Computed values

HISS run on Mn6InGaC2 (space group Fm-3m), -1% uniaxial strain along [001] finished: magnetic moment per atom = 2.40 μB per atom
PBEsol+SOC run on Ba3Cr2S6 (space group I4/mmm, No. 139) finished: magnetic moment per atom = 0.55 μB per atom
PBEsol run on L10 NiPd finished: magnetic moment per atom = 0.54 μB per atom
r2SCAN run on CoCrF6 (space group R-3) (remark: not the ground state) finished: magnetic moment per atom = 0.78 μB per atom
optB88-vdW run on Fr2MoAgI6 (space group Fm-3m, No. 225) finished: magnetic moment per atom = 0.30 μB per atom
r2SCAN run on NiCuIn (space group Imma), on the lattice of NiAuIn finished: magnetic moment per atom = 0.00 μB per atom
LDA run on FePt2Ni (space group P4/mmm, No. 123) finished: magnetic moment per atom = 1.14 μB per atom
PBEsol+SOC run on VFeRhPt (space group Pmmm, No. 47), [001] axis strained uniaxially by +1% (remark: doubtful) finished: magnetic moment per atom = 0.43 μB per atom
PBEsol+SOC run on FeB (space group Cmcm) finished: magnetic moment per atom = 0.74 μB per atom [expt.: FeB (Pnma): saturation moment per atom = 0.56 μB (extrapolated to 0 K)]
N12 run on CrHfAs2 (space group P-3m1, No. 164), under biaxial strain of +1% in the (0001) plane finished: magnetic moment per atom = 0.00 μB per atom
HSEsol run on VIr (space group Pm-3m, No. 221) finished: magnetic moment per atom = 0.98 μB per atom
PBEsol run on diiron arsenide (space group P4/nmm, No. 129) finished: magnetic moment per atom = 1.06 μB per atom
PBEsol+SOC run on CrCo2Al (space group Fm-3m, No. 225), under biaxial strain of +2% in the (001) plane finished: magnetic moment per atom = 0.75 μB per atom [expt.: unstrained CrCo2Al (Fm-3m): saturation moment per atom = 0.388 μB]
LDA run on stannite copper cobalt tin selenide finished: magnetic moment per atom = 0.00 μB per atom
HSE06 run on cubic perovskite strontium ferrate(IV) (space group Pm-3m, No. 221), under biaxial strain of +3% in the (110) plane finished: magnetic moment per atom = 0.80 μB per atom [expt.: unstrained SrFeO3 (Pm-3m): saturation moment per atom = 0.7 μB (in a saturating field, 4 K, pulsed-field magnetization along [111])]
HSEsol run on AlNiPt2 (space group P4/mmm, No. 123) finished: magnetic moment per atom = 0.28 μB per atom